cesium silver bismuth chloride double perovskite, -2.4% biaxial strain in the (111) plane; LDA; V/N: 28.7 Å^3/atom [lab value: unstrained Cs2AgBiCl6 (Fm-3m): volume 31.43 Å³/atom (293 K, diffraction)]
cubic LaAlO3 [Pm-3m], -1.5% uniaxial strain along [111]; PET-OMAD-S (machine-learned potential); lowest q = 0 optical phonon frequency ν_opt (minus sign if imaginary): 92.99 1/cm
Ge2P2Te, sheet; PBEsol (remark: doubtful); N(E) within ~0.2 eV of E_F: 0.361 states/eV per atom
orthorhombic HfZr₂TiO₈ [C222], +4.5% shear strain between [010] and [100]; HSE06; calculated bandgap energy: 4.63 eV